First-principles data

Formula & Symmetry & Case & Theory & Mean atomic volume [Å^3/atom] & experimental value \\
\hline
V4Ni4SnSi3 & P-43m & -0.8% uniaxial strain along [111] & GGA-PBE & 14.5 & - \\
Zn$_{3}$PSb & Cmme, orthorhombic & under 16 GPa & LDA & 16.4 & - \\
GeSiO$_{4}$ & F$\bar{4}$3m, cubic & - & GGA-PBE & 19.2 & - \\
AcBr$_{3}$ & P6$_{3}$/m, hexagonal & - & r²SCAN & 34.3 & volume 33.06 Å³/atom (diffraction) \\
NiAs-type MoN & - & under biaxial strain of +0.5% in the (0001) plane & SevenNet-l3i5 (machine-learned potential) & 10.2 & unstrained MoN (P63mc): volume 10.01 Å³/atom (diffraction) \\
InC & Fm$\bar{3}$m, cubic & - & LDA & 13.3 & - \\
WMo3S8 & Imm2 & +1.5% uniaxial strain along [100] & PET-OMat-S+D3(BJ) (machine-learned potential) & 17.7 & - \\
SnZrTi2O8 & Pmm2 & at 6 GPa & PW91 & 10.6 & - \\
Ca$_{3}$ZnO$_{4}$ & R$\bar{3}$m, rhombohedral & - & GGA-PBE & 13.1 & - \\
AlCu & P-6m2 & - & GGA-PBEsol & 13.3 & AlCu (C2/m): volume 14.03 Å³/atom (diffraction) \\
WTiO$_{4}$ & Cmmm, orthorhombic & under 4 GPa & optB88-vdW & 10.8 & - \\
CsMnI3 & P63/mmc & +2% biaxial strain in the (0001) plane & MACE-MPA-0 (machine-learned potential) & 44.2 & unstrained CsMnI3 (P63/mmc): volume 40.42 Å³/atom (diffraction) \\
BiSbTe3 & Pmc21 & - & PBE+D3(BJ) & 32.5 & - \\
NaPt$_{4}$Sb$_{2}$ & R$\bar{3}$m, rhombohedral & - & GGA-PBE & 20.4 & - \\
AuNbCGe & R3m & - & PET-MAD-S 1.6 (machine-learned potential) & 17.8 & - \\
Zn$_{2}$Hg$_{2}$Se$_{3}$Te & Pm, monoclinic & -2.4% uniaxial deformation along [100] & Stillinger-Weber (force field) & 26.3 & - \\